When the Ga (010) surface in Cmce, No. 64 (15.3 Å film) is calculated with PBEsol, the WF is 4.6 eV. Experiment gives Ga (α-Ga, Cmce) a work function of 4.35 eV.
We ran LDA on the In (0001) surface in P6_3/mmc, No. 194 (8.1 Å film) and found that its WF is 4.2 eV. As measured, In (tetragonal, I4/mmm) has a work function of 4.12 eV.
When a (110) film of ScAg (about 10 Å thick, with La for the outermost Sc) is calculated with PBEsol, the WF is 2.6 eV.
We ran LDA on the (110) surface of TiMoSi4 in F222 (8.1 Å film) and found that its WF is 4.5 eV.
When the PtSeTe (11-20) surface in P3m1, No. 156 (7.8 Å film) is calculated with PBEsol, the WF is 5.1 eV.
When the (10-10) facet of TiTaAlC (titanium tantalum aluminum carbide) in P-3m1, No. 164 (8.0 Å film) is calculated with PBE, the WF is 4.0 eV.
We ran PBE on a lead-for-indium substitution (Pb_In) in a sheet of InTe (indium telluride) (12.5% Pb) (remark: doubtful: the k-mesh, or the interpolation on it, may be too coarse) and found that its WF is 4.2 eV.
We ran LDA on the hcp Lu (0001) surface (8.0 Å film) and found that its WF is 3.6 eV. When Lu (P63/mmc) is measured, the work function is 3.3 eV (experimental value quoted from Michaelson's 1977 compilation).
When In substituting for W in a sheet of WTe2 (25% In) is calculated with LDA, the WF is 4.7 eV.
We ran PBEsol on the (110) facet of FeNi3B2 (iron nickel boride) in Fmm2, No. 42 (5.4 Å film) (remark: not the ground state) and found that its WF is 4.7 eV.
When the TiGeSi (110) surface in F222, No. 22 (6.3 Å film) is calculated with PBE, the WF is 4.7 eV.
When the (111) surface of L12 TiPt3 in Pm-3m (9.0 Å film) is calculated with optB88-vdW, the WF is 5.5 eV. Experiment gives the (111) surface of TiPt3 (Pm-3m) a work function of 5.02 eV (single crystal, (111) face, ultraviolet photoelectron spectroscopy).
We ran revPBE on the (0001) surface of CoCu2 in P-3m1 (12.7 Å film) and found that its WF is 4.7 eV.
When the (11-20) facet of ZrMoN2 (zirconium molybdenum nitride) in P-6m2, No. 187 (7.5 Å film) is calculated with PBEsol, the WF is 3.8 eV.
We ran r²SCAN on the intermetallic AuSn2 (100) surface in Pbca, No. 61 (10.4 Å film) and found that its WF is 4.4 eV.
We ran PBE+D4 on a two-dimensional structure of La2C2IBr in Cm, No. 8 (2 layers) (remark: doubtful) and found that its WF is 4.9 eV.
We ran PBE on the fcc Li (110) surface (7.6 Å film) and found that its WF is 2.4 eV. Experiment gives Li (Im-3m) a work function of 2.93 eV (polycrystal, field emission).
We ran PBEsol on the (100) surface of CoPdSi2 in P21 (9.3 Å film) and found that its WF is 4.7 eV.
We ran r²SCAN on the (001) surface of AgCuSn in I4/mmm (18.9 Å film) and found that its WF is 4.4 eV.
When the (11-20) facet of NbVN2 (niobium vanadium nitride) in P3m1, No. 156 (7.7 Å film) is calculated with PBEsol, the WF is 3.9 eV.
When the (100) facet of TiIrO4 (titanium iridium oxide) in Cmmm, No. 65 (9.6 Å film) is calculated with vdW-DF-cx, the WF is 5.9 eV.
We ran PBEsol on the (100) facet of Co2HfSi2 (cobalt hafnium silicide) in I4/mmm, No. 139 (3.7 Å film) and found that its WF is 4.8 eV.
We ran PBE on a (100)-cut slab of TiSi (titanium silicide) (about 13 Å thick) and found that its WF is 2.9 eV.
We ran PBE on the PdPtGeSi (100) surface in Pmn2_1, No. 31 (7.1 Å film) and found that its WF is 4.7 eV.
When a (001) film of CuAl4 (about 12 Å thick ({311} on the underlying cubic axes), with Sn for the outermost Al) is calculated with PBEsol, the WF is 4.1 eV.
We ran r²SCAN+D3(BJ) on a two-dimensional structure of NbWS3Se in Cm, No. 8 (1 layer) (remark: doubtful) and found that its WF is 6.0 eV.
When the intermetallic CoRu (110) surface in P4/mmm, No. 123 (7.2 Å film) is calculated with PBEsol, the WF is 5.1 eV.
We ran PBE on the TiTaSiGe (010) surface in Cm, No. 8 (3.6 Å film) and found that its WF is 4.0 eV.
When the (11-20) surface of MoSiC2 in R3m (7.8 Å film) is calculated with PBE, the WF is 4.6 eV.
We ran PBE on the MnP-type PdSi (001) surface (9.1 Å film) and found that its WF is 4.7 eV.
We ran PBE on a (001) film of NiGe (about 9 Å thick, with Si for the outermost Ge) and found that its WF is 4.4 eV.
When the (001) facet of WC (tungsten carbide) in Cmcm, No. 63 (7.4 Å film) is calculated with PBE, the WF is 4.5 eV. As measured, WC (P-6m2) has a work function of 3.6 eV (298 K).